CoNiCu (space group C2), -4.5% biaxial strain in the (010) plane, other dimensions held
functional: PBEsol
average DOS within approximately ±0.2 eV of the Fermi level: 1.104 states/eV per atom
spin polarization near E<sub>F</sub>: -71.49 %
maximum atom-resolved spin moment: 1.508 μ_B
half-trace of the in-plane stress tensor (compression negative): -28.52 GPa

ordered MoS<sub>0.5</sub>Se<sub>1.5</sub> (space group P-3m1), P-3m1 order with 5% unlike pairs
functional: LDA
remark: doubtful: it includes the strain energy of another functional's geometry
energy relative to the P-6m2 ordering: -1.393 meV/atom

WTi3Si4 (space group Pmm2)
functional: PBE
cell parameter a: 2.993 Å
length of lattice vector b: 8.171 Å
unit cell dimension c: 4.878 Å
density: 6.122 g/cc
mean nearest-neighbour distance: 2.629 Å

lithium bromide (space group P6<sub>3</sub>/mmc)
functional: GLLB-SC
electron effective mass m*: 0.38 m_e

ZrReS<sub>2</sub>Se<sub>2</sub> (space group P-6m2), on the lattice of WReS2Se2
functional: rev-vdW-DF2
mean nearest-neighbour distance: 2.523 Å
avg. NN distance at the Zr site (6 neighbors): 2.643 Å

Au4MnWO6 (space group P-1)
functional: PBE+U
net magnetic moment μ: 0.22 μB/atom

RuVO<sub>4</sub> (space group Cmmm)
functional: PBEsol
ΔH<sub>f</sub>: -1.80 eV atom⁻¹

GeSnN2 (space group R-3m), at 7.5 GPa
functional: PBE
mean atomic volume: 12.6 A^3/atom

double perovskite Ba<sub>2</sub>CaMoO<sub>6</sub>, -3% biaxial strain in the (001) plane
functional: PET-OMat-S (machine-learned potential)
strain energy: 22.15 meV/atom
half-trace of the in-plane stress tensor (compression negative): -8.318 GPa

ordered Sn<sub>2.25</sub>Si<sub>0.75</sub>O<sub>4</sub> (space group C222), +1.5% biaxial strain in the (001) plane
functional: PBEsol
remark: doubtful
harmonic average of the effective mass of holes over crystal directions: 1.839 m_e

Al<sub>2</sub>NP (space group P-6m2)
functional: PBE+D3(BJ)
minimum optical phonon frequency ω<sub>min</sub> at the Γ point (imaginary modes negative): -279.6 cm⁻¹

Ge<sub>2</sub>Ga<sub>2</sub>Te<sub>5</sub> (space group P-3m1)
functional: r²SCAN+rVV10
cell parameter a: 4.091 Å
unit cell dimension c: 16.66 Å
density: 6.345 g/cc
mean nearest-neighbour distance: 2.812 Å
distance from tellurium to the closest atom in its first coordination shell: 2.714 Å
d<sub>max</sub> from Te to its first coordination shell: 3.063 Å

dhcp Al (space group P63/mmc), +1% biaxial strain in the (0001) plane
functional: revPBE
average DOS within approximately ±0.2 eV of the Fermi level: 0.417 states/eV per atom
mean Fermi speed: 12.89 10⁵ m/s

WSeTe (space group P-6m2)
functional: revPBE
theoretical E<sub>g</sub> (direct): 0.639 eV

HgZnS2 (space group P3m1), at 2 GPa
functional: LDA
remark: doubtful: the gap is so narrow that the bands may be crossed or inverted
theoretical E<sub>g</sub> (direct): 0.020 eV

MgCd<sub>2</sub>S<sub>3</sub> (space group P6<sub>3</sub>mc), at 4.5 GPa
functional: TPSS
theoretical bandgap: 1.98 eV

Ta5NbN6 (space group P-6), +2.4% uniaxial strain along [11-20], other dimensions held
functional: PBEsol
mean nearest-neighbour distance: 2.089 Å
distance from nitrogen to the closest atom in its first coordination shell: 2.047 Å
d<sub>max</sub> from N to its first coordination shell: 2.189 Å

Ru<sub>8</sub>FePt<sub>7</sub>Bi<sub>8</sub> (space group Fm-3m)
functional: PBE
maximum atom-resolved spin moment: 0.000 μ_B

Co<sub>4</sub>HfAl<sub>3</sub> (space group Im-3m)
functional: LDA
average DOS within approximately ±0.2 eV of the Fermi level: 0.573 states/eV per atom
maximum atom-resolved spin moment: 0.000 μ_B

ordered ZnSe<sub>0.5</sub>Te<sub>0.5</sub> (space group P3m1)
functional: MACE-MPA-0 (machine-learned potential)
mean atomic volume: 26.7 A^3/atom

Zr3W3Zn4 (space group Amm2), on the lattice of Ti3W3Zn4
functional: PBE
mean nearest-neighbour distance: 2.479 Å
avg. NN distance at the Zr site (6 neighbors): 2.633 Å

Pt<sub>3</sub>Se<sub>4</sub>S<sub>2</sub> (space group R3), +1% biaxial strain in the (0001) plane
functional: PBE+D3(BJ)
cell parameter a: 6.485 Å
unit cell dimension c: 14.13 Å
density: 9.341 g/cc
mean nearest-neighbour distance: 2.472 Å
distance from platinum to the closest atom in its first coordination shell: 2.437 Å
d<sub>max</sub> from Pt to its first coordination shell: 2.533 Å

Fe<sub>3</sub>CoNi<sub>2</sub> (space group P3m1)
functional: MS2
net magnetic moment μ: 1.56 μB/atom

BST 50/50 (space group R3m)
functional: PBE
remark: doubtful: it includes the strain energy of another functional's geometry
ΔH<sub>f</sub>: -3.08 eV atom⁻¹

ordered GaTe<sub>0.25</sub>Se<sub>0.75</sub> (space group P3m1), +0.8% biaxial strain in the (0001) plane
functional: PBE+D3(BJ)
cell parameter a: 3.888 Å
unit cell dimension c: 15.90 Å
density: 5.132 g/cc
mean nearest-neighbour distance: 2.491 Å
distance from gallium to the closest atom in its first coordination shell: 2.438 Å
d<sub>max</sub> from Ga to its first coordination shell: 2.626 Å

ordered Ga<sub>0.5</sub>Al<sub>1.5</sub>O<sub>3</sub> (space group R3)
functional: HSE06@PBE
theoretical bandgap: 6.65 eV
observed: Ga0.5Al1.5O3 (alloy, R-3c): band gap = 7.88 eV (film, XPS energy-loss onset)

Li<sub>2</sub>BiPO<sub>6</sub> (space group R3)
functional: MACE-MPA-0 (machine-learned potential)
ΔH<sub>f</sub>: -1.74 eV atom⁻¹

RbNaMg2F6 (space group P4/mmm)
functional: PBEsol
mean atomic volume: 12.6 A^3/atom

SnO (space group Cmc21), at 2 GPa
functional: PBE+D3(BJ)
d<sub>max</sub> from Sn to its first coordination shell: 2.413 Å
(V − V<sub>0</sub>)/V<sub>0</sub>: -5.909 %

Co<sub>3</sub>Ni<sub>3</sub>Cu<sub>2</sub> (space group Pmm2)
functional: PBEsol
d<sub>max</sub> from Cu to its first coordination shell: 2.524 Å

K2AuInI6 (space group P4/mmm)
functional: r²SCAN
remark: doubtful: it includes the strain energy of another functional's geometry
ΔH<sub>f</sub>: -0.99 eV atom⁻¹

Mg<sub>3</sub>S<sub>2</sub>Se (space group P-6m2)
functional: SCAN
theoretical E<sub>g</sub> (direct): 2.946 eV